{"formula": "Ba2LaRuO6", "sg": "P-1", "xc": "SevenNet-0 (machine-learned potential)", "volume per atom [A^3/atom]": 16.1, "experiment": "volume 15.59 Å³/atom (diffraction)"}
{"formula": "MgCdTe2", "sg": "R3m", "xc": "GGA-PBE", "harmonic average of the effective mass of holes over crystal directions [m₀]": 0.274}
{"formula": "HfSe₂", "case": "2D form", "xc": "r²SCAN", "electron affinity (EA) [eV]": 4.94}
{"formula": "TaWAl₁₀", "sg": "P312", "xc": "SevenNet-l3i5 (machine-learned potential)", "E_f [eV atom⁻¹]": -0.19}
{"formula": "Cs₂LiGaH₄F₂", "sg": "C2/m", "case": "-1% uniaxial strain along [001]", "xc": "PBE+D4", "remark": "doubtful", "harmonic average of the effective mass of holes over crystal directions [m₀]": 0.927}
{"formula": "MnIn₂TiO₆", "sg": "P-6m2", "case": "-1% uniaxial strain along [11-20]", "xc": "MACE-MPA-0 (machine-learned potential)", "volume per atom [A^3/atom]": 12.6}
{"formula": "LaSi₂TaO₈", "sg": "I-4m2", "xc": "r²SCAN", "C33 [GPa]": 469.7, "C44 [GPa]": 61.23}
{"formula": "TiSiC₂", "sg": "P6₃mc", "case": "+3% biaxial strain in the (0001) plane", "xc": "GGA-PBEsol", "theoretical E_g (direct) [eV]": 1.102}
{"formula": "Ti₃NbCo₈", "sg": "R3m", "case": "-1.5% biaxial strain in the (11-20) plane", "xc": "GGA-PBEsol", "E_strained − E_unstrained [meV per atom]": 8.754, "avg. in-plane stress (+ = tension) [GPa]": -7.395}
{"formula": "alpha-Pt₂Si", "xc": "GGA-PBE", "volume per atom [A^3/atom]": 15.8, "experiment": "volume 15.49 Å³/atom (diffraction)"}
{"formula": "AgCu2Ti2", "sg": "R3m", "xc": "PET-OMat-S (machine-learned potential)", "volume per atom [A^3/atom]": 15.2}
{"formula": "Ge₂SbScTe₅", "sg": "P3m1", "case": "+1.2% biaxial strain in the (0001) plane", "xc": "rVV10", "E_strained − E_unstrained [meV per atom]": 1.854, "avg. in-plane stress (+ = tension) [GPa]": 0.913}
{"formula": "Pb₂FeNbO₆", "sg": "P4/mmm", "xc": "PBE+U", "theoretical band gap E_g [eV]": 0.00, "experiment": "PbFe0.5Nb0.5O3 (perovskite, Cm): band gap 2.67 eV (ceramic)"}
{"formula": "ZnHgSTe", "sg": "R3m", "xc": "GGA-PBE", "remark": "doubtful: it includes the strain energy of another functional's geometry", "E_f [eV atom⁻¹]": -0.36}
{"formula": "ZnS", "sg": "P3m1", "xc": "GGA-PBE", "E_f [eV atom⁻¹]": -0.80, "experiment": "ZnS (phase not stated): formation enthalpy -206 kJ/mol (298 K)"}
{"formula": "WS₃", "sg": "Imma", "xc": "PET-OMAD-S (machine-learned potential)", "volume per atom [A^3/atom]": 18.8}
{"formula": "Ho5Ni2Bi", "sg": "I4/mcm", "xc": "GGA-PBE", "a [Å]": 7.645, "c-axis length [Å]": 13.49}
{"formula": "Sn₄S₅Se₃", "sg": "P3m1", "case": "+3% biaxial strain in the (0001) plane", "xc": "PET-OMat-S+D3(BJ) (machine-learned potential)", "E_strained − E_unstrained [meV per atom]": 16.55, "avg. in-plane stress (+ = tension) [GPa]": 3.474}
{"formula": "Li2NbTaO6", "sg": "R-3", "case": "R-3 order with 0% unlike pairs", "xc": "GGA-PBEsol", "remark": "doubtful: it includes the strain energy of another functional's geometry", "E − E(R3 ordering) [meV per atom]": -1.301}
{"formula": "Ru₇Co", "sg": "P4/mmm", "case": "+1.6% uniaxial strain along [001]", "xc": "GFN1-xTB (tight binding)", "volume per atom [A^3/atom]": 13.6}
{"formula": "AuCuO₂", "sg": "R-3m", "xc": "r²SCAN", "volume per atom [A^3/atom]": 14.2}
{"formula": "B2 CoAl", "sg": "Pm-3m", "case": "at 10 GPa", "xc": "GGA-PBE", "remark": "without LO-TO splitting", "top zone-centre optical mode [cm⁻¹]": 358}
{"formula": "CdZn₅SeTe₅", "sg": "P3m1", "case": "+0.8% biaxial strain in the (11-20) plane", "xc": "GGA-PBEsol", "strain perpendicular to the (11-20) plane [%]": -0.641}
{"formula": "Ti4VCN4", "sg": "R3m", "case": "+1% uniaxial strain along [0001]", "xc": "MACE-MPA-0 (machine-learned potential)", "volume per atom [A^3/atom]": 9.5}